1. L12 ScIr3: r²SCAN V/N 15.0 A^3/atom
2. La3NiAg2 (space group P4/mmm): HSE V/N 26.1 A^3/atom
3. Rb2AuCuSe2 (space group C2/m): GGA-PBEsol V/N 33.5 A^3/atom
4. InAl4SbAs4 (space group R3m): DFT-LDA V/N 24.5 A^3/atom
5. hcp Sr (space group P63/mmc): HSE V/N 57.4 A^3/atom [experiment: Sr (Fm-3m): volume = 56.32 Å³/atom (diffraction)]
6. Cu2SnSiS4 (space group I-42m): r²SCAN V/N 20.0 A^3/atom
7. CaMgHfZrN4 (space group P2/m): r²SCAN V/N 12.3 A^3/atom
8. HfPdAgAl (space group F-43m), at 20 GPa: HSE V/N 15.3 A^3/atom
9. InGa2BSb4 (space group Pm): HSE V/N 27.4 A^3/atom
10. Zr3SeS5 (space group R3), +0.5% biaxial strain in the (0001) plane: DFT-LDA V/N 21.6 A^3/atom
11. CaSnTe2 (space group P4/mmm), -3% biaxial strain in the (001) plane: SOGGA11 V/N 29.9 A^3/atom
12. Cr2IrAu5 (space group I4/mmm): r²SCAN V/N 16.3 A^3/atom